At the r2SCAN level, Cu2LaSi2 [I4/mmm] shows a calculated band gap of 0.0 eV. When it is measured, the band gap is 0 eV (ThCr2Si2 type, a metal, no gap).

According to B3LYP, HfSnO4 [Pmmm] has a calculated band gap of 4.1 eV.

According to HSE06@PBE, Hg2GeO4 [Fddd] has a calculated band gap of 1.9 eV.

At the PBEsol level, Pd3Ni2Co2Fe [Pm] shows a calculated band gap of 0.0 eV.

According to HSE06, a (110) slab of cubic boron phosphide (t_film = 14.4 Å) has a calculated band gap of 1.1 eV. In the lab, bulk BP (F-43m) shows a band gap of 2.0 eV (298 K).

According to HSE06@PBE, an ultrathin sheet of BiSbSeTe2 [P21/m] (3-layer stack) has a calculated band gap of 0.7 eV.

According to optB86b-vdW, a (110) slab of B1 indium(III) nitride (t_film = 6.6 Å) has a calculated band gap of 0.0 eV. Experimentally, bulk InN (P63mc) has a band gap of 0.7 eV (photoluminescence).

According to HSE06, GaAlIn2Te4 [P3m1] has a calculated band gap of 1.0 eV.

According to LDA, a (10-10) slab of NbTa2C3 [P-3m1] (t_film = 5.4 Å) has a calculated band gap of 0.0 eV.

According to HSE06@PBE, pyrite-type stannic oxide has a calculated band gap of 2.5 eV. Experiment gives SnO2 (tetragonal) a band gap of 3.6 eV (bulk value).

According to PBE0@PBE, ordered Sn0.5Si0.5O2 [P-421m] has a calculated band gap of 4.7 eV.

According to PBEsol, a (10-10) slab of AlInO3 [P63/mmc] (t_film = 11.3 Å) has a calculated band gap of 1.4 eV.